compound & space group & system & method & remark & result & experiment \\
\hline
AlRuPdIn & F$\bar{4}$3m & - & RPA@r2SCAN & - & ΔH$_{f}$ -0.48 eV atom⁻¹ & - \\
FeCo$_{2}$AlC & P4/mmm & +1% biaxial strain in the (100) plane & DFT-LDA & - & DOS within ~0.2 eV of E$_{F}$ 0.945 states/eV per atom; spin polarisation in the vicinity of the Fermi level -20.44 %; maximum atom-resolved spin moment 0.297 μ_B & - \\
YPd & Cmcm & +2.4% uniaxial strain along [010] & HSE03 & without LO-TO splitting & highest optical phonon frequency at Γ 157 cm^-1 & - \\
RbCaIrH$_{6}$ & F$\bar{4}$3m & - & DFT (PBEsol) & - & ΔH$_{f}$ -0.49 eV atom⁻¹ & - \\
MoAgNi$_{2}$ & I4/mmm & - & HSE06 hybrid DFT & - & calculated electronic band gap 0.00 eV & - \\
Ta$_{2}$AlC & R3m & - & AM05 & doubtful: it includes the strain energy of another functional's geometry & ΔH$_{f}$ -0.56 eV atom⁻¹ & - \\
LaY$_{2}$AlN & P4/mmm & - & r2SCAN meta-GGA & - & aggregate shear-wave velocity V$_{S}$ 3.406 km/s; θ$_{D}$^el 392.2 K & - \\
La$_{2}$Ag$_{3}$Al & Cm & - & HSE06 hybrid DFT & - & DOS within ~0.2 eV of E$_{F}$ 0.623 states/eV per atom & - \\
V$_{4}$MgC$_{2}$Sb & P$\bar{6}$m2 & - & DFT (PBEsol) & - & bulk modulus B 120 GPa & - \\
Rh$_{3}$NiGa$_{2}$ & Cmmm & - & DFT (PBEsol) & - & polycrystalline longitudinal sound velocity 5.370 km/s; aggregate shear-wave velocity V$_{S}$ 2.475 km/s; θ$_{D}$^el 353.5 K & - \\
CdO & P42/mnm & - & DFT (PBEsol) & - & volume per atom 17.0 A^3/atom & CdO (Fm-3m): volume = 12.94 Å³/atom (diffraction) \\
BeCd$_{2}$Zn$_{2}$Se$_{5}$ & Imm2 & - & DFT (PBEsol) & - & harmonic mean of the directional hole effective masses 0.231 m0; Voigt–Reuss–Hill shear modulus 24.16 GPa; VRH-averaged elastic modulus E 64.10 GPa; Voigt-Reuss-Hill Poisson ratio ν$_{VRH}$ 0.326; polycrystalline longitudinal sound velocity 4.162 km/s & - \\
ScInGa$_{2}$N$_{4}$ & R$\bar{3}$m & +2.4% biaxial strain in the (0001) plane & DFT (PBEsol) & - & strain energy 17.22 meV atom⁻¹; mean in-plane stress σ$_{∥}$ (positive = tensile) 10.49 GPa & - \\
Ba3SrMg2S6 & Cm & - & DFT (PBEsol) & - & aggregate shear-wave velocity V$_{S}$ 2.340 km/s; θ$_{D}$^el 260.7 K & - \\
Ba$_{3}$CaTe$_{4}$ & Cmmm & +2% biaxial strain in the (001) plane & r2SCAN meta-GGA & without LO-TO splitting & highest optical phonon frequency at Γ 151 cm^-1 & - \\
tetragonal YC$_{2}$ & - & -2% biaxial strain in the (001) plane & rev-vdW-DF2 & - & DOS within ~0.2 eV of E$_{F}$ 0.254 states/eV per atom; mean Fermi speed 9.358 10⁵ m/s; strain energy 9.882 meV atom⁻¹; mean in-plane stress σ$_{∥}$ (positive = tensile) -6.032 GPa & - \\
Al4P2AsSb & R3m & +3% biaxial strain in the (0001) plane, other dimensions held & r2SCAN meta-GGA & - & calculated electronic band gap 0.88 eV & - \\
GaIn$_{2}$BAs$_{4}$ & P3m1 & - & DFT (PBEsol) & - & lowest Γ-point phonon frequency excluding acoustic modes (imaginary reported as negative) 32.52 cm^-1 & - \\
V$_{2}$MoRh & P4/mmm & - & MACE-MPA-0 (machine-learned potential) & - & volume per atom 14.2 A^3/atom & - \\
Hf$_{3}$C & Immm & - & HSE06 hybrid DFT & - & volume per atom 18.4 A^3/atom & - \\
LaPbO$_{2}$Br & I4mm & +1% biaxial strain in the (001) plane & MACE-MPA-0 (machine-learned potential) & - & volume per atom 22.9 A^3/atom & - \\
Cu$_{2}$FeSiS$_{4}$ & I$\bar{4}$2m & - & SevenNet-l3i5 (machine-learned potential) & not the ground state & volume per atom 18.0 A^3/atom & - \\
MgHg$_{2}$S$_{3}$ & Cmc2$_{1}$ & - & HSE06 hybrid DFT & - & calculated electronic band gap 1.72 eV & - \\
SrAlSi & I41md & - & HSE06 hybrid DFT & doubtful: it includes the strain energy of another functional's geometry & ΔH$_{f}$ -0.38 eV atom⁻¹ & - \\